crystal, symmetry, system, functional, remark, result, experiment
LiScGe, P-62m, (10-10) surface, DFT (r2SCAN), -, surface energy 1.41 J/m^2, -
UPaCs₂O₆, Fm-3m, -, DFT (r2SCAN), -, atomic volume 17.1 A^3/atom, -
V₃ZnMgPb₂KO₁₂, I4₁/a, temperature: 300, Boltzmann equation in r2SCAN+U, -, average lattice thermal conductivity at room temperature from the Boltzmann transport equation with r2SCAN+U 0.91 W m-1 K-1; smallest principal value of the lattice thermal conductivity tensor at room temperature from the Boltzmann transport equation with r²SCAN+U 0.84 W m-1 K-1; κ_lat anisotropy ratio (max/min) at room temperature from BTE calculations using r2SCAN with a Hubbard U correction 1.12; mean relative phonon linewidth at room temperature (r2SCAN+U) 5.6 %; relative coherence contribution to the lattice thermal conductivity at room temperature (r2SCAN+U) 75 %, -
FeCrO3, R3c, temperature: 300, r2SCAN+U, -, "Γ_4ph/Γ_total of heat-carrying phonons at room temperature (r2SCAN+U, BTE) 3.3 %; thermal-conductivity-weighted median phonon mean free path Λ_50 at room temperature (Boltzmann transport, r2SCAN with Hubbard U) 98.6 nm", -
MgCuF₄, C2/m, -, r2SCAN+U, -, mass density 4.06 g cm⁻³, -
monoclinic MoGd₂O₆, -, -, derived from displacements and Berry phases for the dielectric response (r2SCAN), -, mean polar phonon frequency 160 cm^-1, -
Ga₂ZnGeN₄, Pc, (1 1 0) surface plane, DFT (r2SCAN), may be polar, surface energy 1.81 J/m^2, -
CuAl6Ge2, P-62m, -, DFT (r2SCAN), -, avg. imaginary dielectric constant from band-to-band transitions (800–2500 nm) 75.5; spectrally averaged (700–1350 nm) volume-normalised absorption of a small nanosphere in water 2.3 μm² per μm³; spectrally averaged (400–700 nm) volume-normalised absorption of a small nanosphere in water 6.3 μm² per μm³, -
BeAl₂O₄ (beryllium aluminium oxide), R-3, -, DFT (r2SCAN), -, fraction of the positive contribution to thermal expansion canceled by modes with negative Grüneisen parameters at room temperature (r2SCAN) 30 %; mean linear thermal expansion coefficient at room temperature within the full quasi-harmonic approximation (r2SCAN) 1.9 ×10⁻⁶ K⁻¹, BeAl2O4 (Pnma): linear thermal expansion coefficient = 6.5 10⁻⁶/K (single crystal)
IrScSe₃, P2₁/c, treated as non-magnetic, r2SCAN+rVV10, -, atomic volume 20.5 A^3/atom, -
Mn₆Cu₂LiTe₉, Pmmn, -, DFT (r2SCAN), -, modulus of rigidity (G) 6 GPa; E-modulus 17 GPa, -
baddeleyite-type titanium(IV) oxide, P2₁/c, -, DFT (r2SCAN), -, atomic volume 9.6 A^3/atom, volume = 8.68 Å³/atom (diffraction)
SbTe₂, C2/m, "temperature: 900, bands: hse06, carriers: electrons, doping: 19", phonons at Γ and the response to a field (r2SCAN+rVV10), -, ε_s (AMSET input) 108.0; effective polar phonon frequency in energy units 12 meV, -
V₃B₈, Fmmm, (0 2 1) surface plane, DFT (r2SCAN), -, surface energy 2.85 J/m^2, -
V₂TiO₄, Fd-3m, -, r2SCAN+U, -, enthalpy of formation -2.69 eV per atom, -
Al4As2S3, Pna21, -, r2SCAN+rVV10, -, theoretical band gap 3.00 eV, -
HgAsP, R3m, -, DD-RSH-CAM with spin-orbit coupling, -, theoretical band gap 0.75 eV, -
IrRhCa, Cmcm, -, DFT (r2SCAN), -, B_0 160 GPa, -
CuNb₃, Pm-3n, -, DFT (r2SCAN), -, B_0 176 GPa, -
Ga3AlN4, Pmn21, temperature: 300, DFT (r2SCAN), -, "κ_ph ∥ c (300 K, BTE, r2SCAN) 134.01 W m-1 K-1", -
V2Mo, I4/mmm, (110) surface, DFT (r2SCAN), -, surface energy 2.71 J/m^2, -
Nd4Ga2O9, P21/c, -, AMSET (on r2SCAN's bands), -, μ_e in the photodiode 37.7 cm² V⁻¹ s⁻¹; photodiode hole mobility μ_h 1.4 cm² V⁻¹ s⁻¹, -
NiCo₃Si₈, Pm-3m, -, DFT (r2SCAN), -, mass density 5.07 g cm⁻³; ΔE vs. competing phases -10 meV per atom; cohesive energy 5.10 eV per atom; density of states at the Fermi level 0.26 per eV per atom, -
ReWBa₂Rb₃SiO₁₂, P-1, "gap: HSE06, wavelength: 589, thickness: 500", "r2SCAN with independent particles and HSE06's gap, at 589 nm", -, refractive index at 589 nm (for photon energies below the direct gap) 1.72; birefringence at 589 nm (if below the direct band gap) 0.018, -